Computed values

crystal & space group & method & remark & result & measured \\
\hline
RbOs2O6 & Fd-3m & revTPSS & - & lattice constant a 10.177 Å & a = 10.114 Å (β-pyrochlore) \\
Na7Co2O6 & C2/c & vdW-DF-cx & - & calculated band gap 0.00 eV & - \\
delta-Er2S3 & P21/m, no. 11 & vdW-DF-cx & - & lattice constant a 10.027 Å; lattice constant b 3.933 Å; lattice constant c 17.322 Å; cell angle β 98.69 degrees & - \\
EuRu4Sb12 & Im-3, no. 204 & PBE+D3 & - & energy of formation -0.33 eV per atom & - \\
rock-salt YN & Fm-3m & B3LYP & - & calculated least direct gap 2.06 eV & smallest direct gap 1.45 eV (powder, optical absorption edge) \\
scheelite LiGdF4 & - & rev-vdW-DF2 & - & lattice constant a 5.235 Å; lattice constant c 10.991 Å & - \\
BiTeI & P3m1, no. 156 & DFT-PBE & without LO-TO splitting & top optical phonon 145 cm⁻¹ & highest zone-centre phonon 150 cm⁻¹ (trigonal layered ambient-pressure phase, single crystal, polarised Raman spectroscopy) \\
Ni2NbAl & Fm-3m, no. 225 & DFT-PBE & - & energy of formation -0.44 eV per atom & - \\
zinc-blende GaAs & F-43m & r2SCANh & - & Debye temperature 357 K & Debye temperature 355 K (zincblende) \\
A15 Ti3Au & - & vdW-DF2 & - & net moment 0.00 μB per atom & - \\
PbBrF & P4/nmm & DFT-r2SCAN & - & energy of formation -1.86 eV per atom & - \\
Li2B4O7 & I41cd, no. 110 & revPBE+D3 & - & lattice constant a 9.461 Å; lattice constant c 10.246 Å & a = 9.477, c = 10.286 Å (tetragonal) \\